Ga2GeN (P63/mmc), P = 9 GPa | BEEF-vdW | calculated band gap 0.00 eV
ruthenium boride (Ru2B3) (P63/mmc) | r²SCAN-L | mean atomic volume 9.5 Å³/atom; vs experiment: volume 9.36 Å³/atom (diffraction)
C4H7I2NS2 (Cc) | HISS | calculated lowest direct bandgap 3.654 eV | directionally averaged hole effective mass (harmonic mean) 3.463 mₑ
FeV2S4 (C2/m) | PBEsol | vL (polycrystal) 6.985 km s⁻¹ | transverse elastic wave velocity in the polycrystal 4.223 km s⁻¹ | Debye temperature ΘD from the average sound velocity 581.8 K
intermetallic BaPd5 (P6/mmm) | PET-OMat-S (machine-learned potential) | mean atomic volume 19.9 Å³/atom
intermetallic TaPd6Ni2 (C2/m) | MACE-MPA-0 (machine-learned potential) (remark: without LO-TO splitting) | highest Γ-point phonon frequency 203 cm-1
Ba2Cu2Cd2S5 (C2/m) | PBEsol (remark: without LO-TO splitting) | highest Γ-point phonon frequency 298 cm-1
Pb4SnS2Se3 (R-3m), -1% biaxial strain in the (0001) plane | r²SCAN | calculated lowest direct bandgap 0.385 eV